Computed values

hybrid DFT (HSE06) run on LaOI [#129] finished: theoretical least direct gap = 4.53 eV [experiment: optical gap 4.82 eV (powder, diffuse reflectance edge)]
DFT (r2SCAN) run on EuThF6 [P-6m2] finished: largest atomic moment = 6.66 μB, magnetisation = 0.74 T, size of the spin polarisation at Fermi level = 100 %, lead of parallel spins over the best other order = 5 meV per magnetic atom
DFT (r2SCAN) run on CaB2O4 [I-4] finished: bulk modulus = 166 GPa
HSE06 with spin-orbit coupling run on Na₃CuC₄ [#160] finished: excess of the least direct gap over the band gap by HSE06 with spin-orbit coupling = 0.15 eV, narrowing of HSE06's band gap by spin-orbit coupling = 0.02 eV
r2SCAN+rVV10 run on EuCu₄As₂ [#166] finished: density = 8.28 g/cm³, energy above competing phases = 25 meV/atom, cohesive energy = 4.03 eV/atom, states at Fermi level = 0.34 per eV per atom
DFT (r2SCAN) run on VCoP2 [P-3m1], no spin finished: shear modulus = 103 GPa, Young's modulus = 263 GPa
DFT (r2SCAN) run on fcc Pb finished: magnetic moment = 0.00 μB/atom
hybrid DFT (HSE06) run on CdSiN₂ [#122] finished: theoretical least direct gap = 3.59 eV
DFT (r2SCAN) run on Be₄SiN₄ [#215] finished: density = 3.06 g/cm³, energy above competing phases = 129 meV/atom, cohesive energy = 5.51 eV/atom
DFT (r2SCAN) run on V₂MoO₈ [#5] finished: theoretical band gap = 2.83 eV
DFT (r2SCAN) run on K₂CuSb [#63] finished: magnetic moment = 0.00 μB/atom
hybrid DFT (HSE06) run on Ca₂HgAs₂ [#36] finished: theoretical band gap = 0.88 eV
DFT (r2SCAN) run on HfNBr [#59] finished: volume = 22.0 Å³/atom [experiment: volume 21.12 Å³/atom (diffraction)]
r2SCAN+rVV10 run on B-V₂O₅ finished: formation energy = -2.48 eV/atom [experiment: V2O5 (Pmmn): formation enthalpy -373 kcal/mol (298 K)]
DFT-PBE run on BaI₂ [#62] finished: density = 3.64 g/cm³, energy above competing phases = 28 meV/atom, cohesive energy = 3.30 eV/atom [experiment: BaI2 (C23, Pnma): density 5.15 g/cm³]
r2SCAN+rVV10 run on Cs₂EuCdSb₂ [#26] finished: density = 5.92 g/cm³, energy above competing phases = 20 meV/atom, cohesive energy = 2.56 eV/atom, states at Fermi level = 0.09 per eV per atom